hexagonal Bi2Co3Mn3 [P-6m2] / r²SCAN / elastic shear modulus: 26 GPa / elastic modulus: 69 GPa
orthorhombic GeO5Sc2 [Cmcm] / r²SCAN / net magnetization: 0.0 μ_B/atom
rhombohedral Pd3S2Sn2(0001) [R-3m] / the study of adsorption in HSE06+D4 (starting from r2SCAN's structures) / HSE06-D4 E_ad of H: 0.07 eV / energy of adsorption of CO from the D4-corrected HSE06 hybrid functional: -0.35 eV / HSE06-D4 adsorption energy of H relative to that of CO: 0.42 eV
monoclinic BP4RbSi3 [P2_1/m] / G0W0 from r2SCAN / calculated E_g (G0W0): 2.68 eV
monoclinic B8Ga2Ti7Tl2 [Pm], NM calculation / r²SCAN / atomic volume: 12 Å3/atom
tetragonal OSb3Y4(111) [P4/nmm] / r²SCAN / vacuum work function: 3.5 eV
monoclinic Cr8MnNi3(001) [C2/m] / r²SCAN / vacuum work function: 4.2 eV
triclinic AsBi3Ge5O18Pb [P1] / r2SCANh / atomic volume: 15 Å3/atom
Be4ZrN4 [Pnma] / r²SCAN / formation energy per atom: -1.2 eV atom⁻¹
monoclinic O11Ta2Te2 [P2_1/c], neutral point defect Vac_O / r²SCAN / change in total cell magnetization due to one vacancy: 0.00 μB
Cu3As [P63/mmc] / PBEsol / atomic volume: 13 Å3/atom [measured: Cu3As (P-3c1): volume = 13.48 Å³/atom (diffraction)]
orthorhombic Bi2Cu3O3Se3Y [Pmmn] / r²SCAN / elastic shear modulus: 37 GPa / elastic modulus: 98 GPa
tetragonal LiMnO2 [I4_1/a], ion: Li, by: vacancy, directions: 3 / a search for hops corrected in HSE06 (with a learned potential, which alone relaxed some or all structures) / Li vacancy migration barrier for 3D diffusion (HSE06): 0.21 eV
monoclinic HfInNaSe6Te [C2] / r2SCAN+rVV10 / formation energy per atom: -0.8 eV atom⁻¹
cubic Ge20Sn3 [Pm-3n] / r2SCAN+rVV10 / incompressibility: 60 GPa
AgZnAl [P-3m1], (10-13) surface / r²SCAN / γ_surf: 0.8 J m⁻²
cubic GaHgSr2 [Fm-3m] / r²SCAN (remark: with spin-orbit coupling) / signed distance to the hull of all other phases (positive above): 56 meV/atom
tetragonal BaGe2Ru2 [I4/mmm] / r2SCANh / density: 7.59 g cm⁻³ / signed distance to the hull of all other phases (positive above): 29 meV/atom
tetragonal Ba3NbO13Sc4Sr2 [P4/mmm] / r²SCAN (remark: the magnetic order is undecided) / largest local moment: 0.13 μB / saturation magnetic polarisation J_s: 0.00 T / magnitude of the spin polarization at the Fermi level: 32 % / energy advantage of parallel spin alignment over the best alternative arrangement: 4 meV per magnetic atom
monoclinic AsO2ThY [C2/m] / r2SCAN+rVV10 / incompressibility: 129 GPa
orthorhombic Al5As3S3 [Pmc2_1] / r2SCAN+rVV10 / formation energy per atom: -0.9 eV atom⁻¹
ThTeS [P4/nmm] / r²SCAN / incompressibility: 81 GPa
hexagonal CuO4Tc [P6_3mc] / r2SCAN+U+rVV10 / atomic volume: 13 Å3/atom
trigonal C5Ga4Zr7(10-10) [P-3m1] / r²SCAN (remark: perhaps lowered by a distortion) / γ_surf: 1.5 J m⁻²
cubic IrNiSi [F-43m] / r²SCAN (remark: −0.71 eV on another face) / r2SCAN-calculated ΔΔE_ads(H − O): -1.01 eV
tetragonal OSr4Zn2(001) [P4/nmm] / r²SCAN (remark: on the SrO side of (001), N next to Sr, H to O) / r2SCAN dissociative adsorption energy of NH3 (adjacent fragments): -0.54 eV
α′-NaO5V2 / r²SCAN / largest local moment: 0.36 μB / saturation magnetic polarisation J_s: 0.00 T / energy advantage of parallel spin alignment over the best alternative arrangement: -12 meV per magnetic atom
trigonal AlCr2N3 [P-3m1], compare: mixture / PBEsol against the same mixture / energy above the competing phase assemblage at the GGA-PBEsol level: 51 meV/atom
kesterite Cu2SiTe4Zn, point defect H_i / r2SCAN, against HSE06's band edges / donor energy level below the bottom of the conduction band: 0.86 eV / energy of the defect's acceptor level (E_VBM = 0): 0.40 eV / ionization energy of the deepest defect level, measured from the nearer band edge: 0.40 eV / E_f(H_i⁺, E_F = E_VBM): 1.44 eV
orthorhombic Ni4RuY(221) [Cmmm] / r²SCAN / γ_surf: 2.1 J m⁻²
wurtzite BeTe [P6_3mc], gap: HSE06, wavelength: 498, thickness: 500 / r2SCAN with spin-orbit coupling, by independent particles and with the shift to HSE06's gap / polarization anisotropy of the absorption onset with spin-orbit coupling: 0.12 eV / absorption coefficient α at λ = 498 nm (SOC included): 0 per μm / upper limit of solar power conversion efficiency (PCE) for a 500 nm film with SOC included: 0.2 % / IPA optical dielectric constant including spin-orbit interaction: 6.79 / V_d (with SOC): 15.2
ScVC [C2/m] / r²SCAN / density: 4.35 g cm⁻³ / signed distance to the hull of all other phases (positive above): 98 meV/atom / E_coh: 5.92 eV atom⁻¹ / Fermi-level density of states: 0.64 per eV per atom